Simulation summary

Calculations on a (11-20) film of LuScSbBi (about 9 Å thick) with DFT-PBE yield a work function of 4.04 eV.

With DFT-PBEsol, we obtain for the (0001) surface of 4H-Ge in P63/mmc (13.4 Å film, hydrogen-capped) a surface energy relative to the bulk and H2 molecules of 0.194 J/m².

Calculations on a sheet of MoSTe in Cm (1 layer) with rVV10 (remark: doubtful) yield an ionization energy of 5.57 eV.

With DFT (LDA), we obtain for the (112̄0) surface of Hg in P6₃/mmc (11.4 Å film) a surface energy of 1.18 J/m2.

With DFT-PBE, we obtain for the (010) surface of Ga3Al3As3Bi2Sb in Cm (19.2 Å film) a surface energy of 0.38 J/m2.

Calculations on As₂SeS₂ in Cm with PBE+D4 yield an energy of formation of -0.18 eV/atom.

With DFT-PBE, we obtain for a Ba substitutional on K in K₂LiAgS₂ in P4̄m2 (1 in 8) a lattice constant a of 4.397 Å, a lattice constant c of 7.525 Å, a mean distance from the doped site to its 9 nearest neighbours of 3.311 Å and a change in volume per atom of 3.892 %.

With PBE+D3(BJ), we obtain for the (11-20) surface of Cd2PCl in P3m1 (4.3 Å film) (remark: doubtful: it includes the strain energy of another functional's geometry) a surface energy of 0.29 J/m2.

With DFT-PBE, we obtain for In₃P₂Sb in C222 a bulk modulus of 50 GPa.

With DFT (LDA), we obtain for a neutral N vacancy defect (site 3 of 3) in Zr₆CN₅ in P2/m (24-atom cell, from the pure elements) (remark: doubtful: it includes the strain energy of another functional's geometry) a defect formation energy of 4.46 eV.

With PET-MAD-S 1.6 (machine-learned potential), we obtain for Zn5Se3Te2 in Imm2 a bulk modulus of 54 GPa.

With DFT-PBE, we obtain for VMn2AlO6 in R3 (remark: not the ground state) a volume of 10.0 Å³/atom.

With DFT-PBEsol, we obtain for PbF2 in Fm-3m a mean electronic relative permittivity of 3.401, a long-wavelength refractive index (mean over directions) of 1.844 and a birefringence (extraordinary less ordinary index) of 0.000. Experiment gives it an electronic permittivity of 2.9 (fluorite, approximate value) and a refractive index of 1.818 (cubic, single crystal, at 400 nm).

With DFT-PBEsol, we obtain for the (110) surface of L10 NiFe in P4/mmm (8.7 Å film) a net moment of 1.69 μB/atom.

Calculations on the (001) surface of galena (PbS) (14.8 Å film) with DFT-PBE (remark: doubtful: it includes the strain energy of another functional's geometry) yield a surface energy of 0.19 J/m2.

With DFT-PBEsol, we obtain for the (112̄0) surface of W₂CO in P3m1 (7.3 Å film) an electron affinity of 4.53 eV.

Calculations on a sheet of W3Se5S with DFT-r2SCAN (remark: doubtful) yield an electron affinity of 3.44 eV.

Calculations on PbSbAsO₆ in P312 with DFT (LDA) yield an energy of formation of -1.42 eV/atom.

Calculations on a sheet of BN in Fmm2 (5 layers) with HSE06@PBE yield an electron affinity of 1.06 eV. In the lab, BN (cubic, F-43m) shows an electron affinity of -0.3 eV.

Calculations on the (100) surface of ThCr2Si2-type BaNi₂As₂ (4.2 Å film) with DFT-PBE yield a mean distance to the nearest neighbour of 2.466 Å, a distance between the film's outermost nuclei of 3.065 Å and a shortest distance between two atoms of 2.295 Å.

With optB88-vdW, we obtain for a sheet of SnSSe in P3m1 (2 layers) (remark: doubtful) an ionization energy of 6.27 eV.

Calculations on an As substitutional on S in TlGaSSe in P6̄m2 (1 in 8) with rVV10 yield a lattice constant a of 3.961 Å, a lattice constant c of 16.02 Å, a mean distance from the doped site to its 3 nearest neighbours of 2.512 Å and a change in volume per atom of 0.191 %.

With HSEsol, we obtain for a neutral Cd-on-S antisite defect in CdZnSSe in P3m1 (36-atom cell) (remark: doubtful: the step to a band edge, which was taken from another method's bands, may not hold here) a calculated widest gap near the Fermi level of 1.560 eV. Experimentally, Cd0.5Zn0.5S0.5Se0.5 (wurtzite, P63mc) has a band gap of 2.43 eV (film, 300 K, optical transmission).

With BLYP, we obtain for CsRbFCl in P4mm (remark: doubtful: it includes the strain energy of another functional's geometry) an energy of formation of -2.34 eV/atom.

With DFT (LDA), we obtain for the (110) surface of beta-ZrSi (10.5 Å film) (remark: doubtful: it includes the strain energy of another functional's geometry) a surface energy of 2.71 J/m2.

Calculations on a neutral Se vacancy defect (site 1 of 3) in ordered MgTe₀.₂₅Se₀.₇₅ in R3m (under -3% of biaxial strain in the (0001) plane (on the ordered crystal's own axes), 32-atom cell, from the pure elements) with DFT-PBE yield a defect formation energy of 3.97 eV.

With DFT-r2SCAN, we obtain for the (112̄0) surface of Ti₂TaW₃ in P3m1 (4.5 Å film) a work function of 4.57 eV.

Calculations on the (100) surface of GaPO₄ in I4̄ (7.4 Å film) with PW91 (remark: doubtful: it includes the strain energy of another functional's geometry) yield a surface energy of 0.84 J/m2.

Calculations on the (111) surface of fcc Pt (4.6 Å film) with DFT-PBE yield a work function of 5.61 eV. Measurements on the (111) surface of Pt (Fm-3m) find a work function of 5.9 eV ((111) face, clean surface).

Calculations on the (110) surface of zinc-blende ZnS (3.8 Å film) with PET-OMAD-S (machine-learned potential) yield a surface energy of 0.42 J/m2.

Calculations on tetragonal SnO with r2SCAN+D3(BJ) yield a density of states within about 0.4 eV of the Fermi level of 0.033 states/eV per atom.

Calculations on the (100) surface of PrAu₂Al₂ in P4/nmm (4.4 Å film) with DFT-PBEsol yield a work function of 3.82 eV.